EAM (force field) gives Fe3 Ni5 Pt4 in Amm2 (+1.5% (010) biaxial strain) a volume of 12 Å^3/atom.
GGA-PBE predicts that Cr2 Cs6 O5 in Cm (-0.5% [100] uniaxial strain) has a volume of 27 Å^3/atom.
Experimentally, CuCr2S4 (Fd-3m) at ambient pressure has a volume of 16.88 Å³/atom (diffraction). SevenNet-0 (machine-learned potential) gives CuCr2S4 in Fd-3m (at 1.5 GPa) a volume of 17 Å^3/atom.
PET-OMAD-S+D3(BJ) (machine-learned potential) gives Cd1 Cl6 Mg2 in C2/m a volume of 22 Å^3/atom.
PET-OMAD-S (machine-learned potential) gives Hf5Nb3N8 in P2/m a volume of 11 Å^3/atom.
GGA-PBE predicts that Mo3 Ta1 in Pmma has a volume of 16 Å^3/atom.
rev-vdW-DF2 predicts that Al1 B1 N2 in Pmm2 has a volume of 12 Å^3/atom.
GGA-PBEsol gives Ni1 Pt2 Si4 Ti1 in Pm (+2% (010) biaxial strain) a volume of 14 Å^3/atom.
LDA gives pyrite-type MgO2 a volume of 9 Å^3/atom.
rev-vdW-DF2 gives CuAu-ordered InGaP2 a volume of 24 Å^3/atom.
GGA-PBE gives Ga2AlN3 in P-3m1 (at 8 GPa) a volume of 9 Å^3/atom.
r²SCAN predicts that Sc2InN3 in Immm has a volume of 12 Å^3/atom.
PBE+D3(BJ) predicts that Cd1 Cs1 F2 I1 in Pmmm has a volume of 27 Å^3/atom.
PET-OMat-S (machine-learned potential) gives Ta1 W7 in P2/m (-0.75% [001] uniaxial strain) a volume of 16 Å^3/atom.
PET-MAD-S 1.6 (machine-learned potential) predicts that Ge1 Si1 in Cm (-3% (010) biaxial strain) has a volume of 21 Å^3/atom.
r²SCAN predicts that Ni1 Pd1 in Fd-3m has a volume of 13 Å^3/atom.